Lu2RuNi3 [R-3m], -3.6% biaxial strain in the (10-10) plane | DFT-HSE06 | volume: 14.7 Å³/atom
In2GeTe [I-42d], -1.6% biaxial strain in the (001) plane | DFT-r2SCAN (remark: without LO-TO splitting) | highest zone-center phonon frequency: 249 cm-1
PbCa2SrSe4 [P2/m] | DFT-r2SCAN | hole mass (harmonic mean over directions): 0.738 m_e | highest zone-centre vibration of the computed cell: 213.0 cm⁻¹
LiNa2SbSeS3 [Cm] | DD-PBE0 | theoretical smallest direct gap: 3.261 eV
AlRbPH [P63mc] | DFT (LDA) | bulk modulus: 45 GPa
In3GaSe3S [Cm], at 2 GPa | PBEsol+D3(BJ) | volume: 25.1 Å³/atom
GaIn2Sc2N5 [C2/m] | PET-OMat-S (machine-learned potential) | bulk modulus: 173 GPa
Zn4RbP2As [P4/mmm] | DFT (LDA) | lowest optical phonon at the zone centre (negative if imaginary): -82.99 cm⁻¹
Ir2VNbO8 [Immm] | SCAN | net magnetic moment: 0.06 μB/atom
AlIn3As2Sb2 [Cmm2], -0.5% uniaxial strain along [010] | optB86b-vdW | theoretical band gap: 0.00 eV
In2Na2S3Se [C2] | DFT-r2SCAN | mean electron effective mass: 0.28 m_e
Ag2IrNiCu2Al2 [P-4m2] | DFT-PBEsol | phonon-limited resistivity at 300 K: 8.8 μΩ cm
VW3N4 [Pm] | DFT-HSE06 | theoretical band gap: 0.00 eV
Cd3MgS3Se [P3m1], +2.4% biaxial strain in the (0001) plane | AM05 | volume: 26.0 Å³/atom
ordered IrIn0.5Ga0.5 [P4/mmm] | DFT-HSE06 | lowest optical phonon at the zone centre (negative if imaginary): 68.87 cm⁻¹
anticotunnite Li2O, -1.2% biaxial strain in the (001) plane | HSE06+BSE | binding energy of the lowest direct exciton: 0.970 eV | energy of the lowest bright exciton: 6.702 eV | refractive index at 589 nm with excitons: 1.803; vs measured: unstrained Li2O (cubic, Fm-3m): refractive index 1.644 (at 589 nm, 298 K)
Al2Ga4N4SbP [Cm], +1.5% biaxial strain in the (100) plane | DFT-r2SCAN | density of states within about 0.4 eV of the Fermi level: 0.081 states/eV per atom | energy relative to the unstrained cell: 6.144 meV/atom | mean in-plane stress, positive in tension: 4.337 GPa
Ir [R-3m] | DFT-PBEsol (remark: without LO-TO splitting) | highest zone-center phonon frequency: 194 cm-1
Ni3Zr5 [P4/mmm] | DFT-r2SCAN | density of states within about 0.2 eV of the Fermi level: 0.996 states/eV per atom | shear modulus (Hill average): 40.14 GPa | Young's modulus (Hill average): 108.9 GPa | elastic constant C11: 201.3 GPa | elastic constant C12: 84.53 GPa | elastic constant C13: 100.9 GPa
La4N2O3 [C2/m] | DFT-r2SCAN | theoretical smallest direct gap: 2.071 eV
CuO [P42/mmc] | BLYP | volume: 11.7 Å³/atom; vs measured: CuO (C2/c): volume 10.13 Å³/atom (diffraction)
InCu2Sn3 [P-6m2], on the lattice of Ag3Cu2In | HSE03 | theoretical band gap: 0.00 eV
RbGaPH [P63mc] | M05-2X | theoretical band gap: 4.73 eV
LaCaSe2 [P4/mmm] | DFT-r2SCAN | elastic Debye temperature: 294.8 K
AlNi4Lu [F-43m] | PET-OMat-S (machine-learned potential) | bulk modulus: 149 GPa
GeC [R-3m], +1.5% biaxial strain in the (10-10) plane | WC | volume: 12.7 Å³/atom
Y3Sc2InN6 [C2/m] | DFT-PBEsol | bulk modulus: 180 GPa
SnSc2O [R-3m] | DFT-PBEsol | phonon-limited resistivity at 300 K: 22.4 μΩ cm
ordered Si0.5Sn0.125Ge0.375 [P1] | DFT-HSE06 | theoretical band gap: 0.98 eV
BiCa2SbO6 [R-3] | DFT-PBEsol | mean electron effective mass: 0.61 m_e
PdNi2Sc9 [Immm] | r²SCAN+rVV10 | formation energy: -0.30 eV/atom
Sr2ZnGa3Al4 [P-4m2] | PET-OMAD-S (machine-learned potential) | bulk modulus: 54 GPa